MoO6W (P4mm, tetragonal), -0.75% biaxial strain in the (001) plane by HSE06@PBE → calculated smallest direct gap 1.782 eV
Na3LiS4 (P-6m2), -3% uniaxial strain along [0001] by HSE06@PBE → calculated smallest direct gap 2.372 eV
Al2InN4Sc (P3m1, trigonal), -2.25% biaxial strain in the (11-20) plane, other dimensions held by HSE → calculated smallest direct gap 2.869 eV
Cl2Li5PS4 (Amm2, orthorhombic) by PBE0@PBE → calculated smallest direct gap 4.662 eV
AsIn3P2 (Cc, monoclinic), +1% uniaxial strain along [001] by r²SCAN → calculated smallest direct gap 0.727 eV
alpha-Mg3Sb2 by GW (G0W0@LDA) → calculated smallest direct gap 1.622 eV
Al5As3P2 (Imm2, orthorhombic) by PBE0 → calculated smallest direct gap 2.690 eV
wurtzite CdSe (P6_3mc, hexagonal) by HSE → calculated smallest direct gap 1.309 eV [experiment: band gap = 1.74 eV (α, 298 K)]
SSeW (P-3m1, trigonal), +4.5% shear strain between [1-100] and [11-20] by GW (G0W0@PBE) → calculated smallest direct gap 2.161 eV [experiment: SSeW (alloy, P63/mmc): optical gap = 1.77 eV (1 layer, micro-photoluminescence peak)]
AlGa3In2N6 (P31m, trigonal) by HSE06@PBE → calculated smallest direct gap 2.396 eV
rutile F2Mn by HSE → calculated smallest direct gap 4.886 eV, largest spin moment on one atom 4.284 μB [experiment: band gap = 9.0 eV (rutile), ordered moment = 5 μB (rutile, for Mn)]
Ge2HfO8Zr (Cm, monoclinic) by HSEsol → calculated smallest direct gap 5.819 eV
SnSi5C6 (P3m1), +4.5% uniaxial strain along [0001], other dimensions held by TPSS → calculated smallest direct gap 1.619 eV
Pb2SeTe (R-3m, rhombohedral) by RPBE → calculated smallest direct gap 0.567 eV [experiment: PbSe0.5Te0.5 (alloy, Fm-3m): band gap = 0.3 eV (300 K, optical gap)]
AsH8Na2O10P (Pm, monoclinic), at 9 GPa by revPBE → calculated smallest direct gap 5.201 eV
O3SnZr (Pm-3m, cubic) by GGA-PBE → calculated smallest direct gap 1.789 eV
rock-salt NaBr (Fm-3m), at 3 GPa by HSE06@PBE → calculated smallest direct gap 5.689 eV [experiment: NaBr (rock-salt, Fm-3m) at ambient pressure: band gap = 7.5 eV (approximate)]
AsAu2O8P (C2, monoclinic), +1% biaxial strain in the (001) plane by HSE06@PBE → calculated smallest direct gap 3.505 eV
Na6AsPS4Se4 (P1), -1% biaxial strain in the (001) plane by GGA-PBEsol → calculated smallest direct gap 0.950 eV
Ca3F8Pb (Cmmm, orthorhombic), +3% biaxial strain in the (001) plane by HSE06@PBE → calculated smallest direct gap 6.272 eV
AlAs6Ga7P2 (R3, rhombohedral) by HSE → calculated smallest direct gap 0.304 eV
GeSi3O8 (C2), +1.6% biaxial strain in the (001) plane by HSE06@PBE → calculated smallest direct gap 6.690 eV
Hf2S3Se (P3m1, trigonal), +3.38% shear strain between [0001] and [11-20] by GW (G0W0@PBE) → calculated smallest direct gap 2.300 eV
Ca2SnZrO6 (Fm-3m), at 20 GPa by PBE0@PBE → calculated smallest direct gap 6.971 eV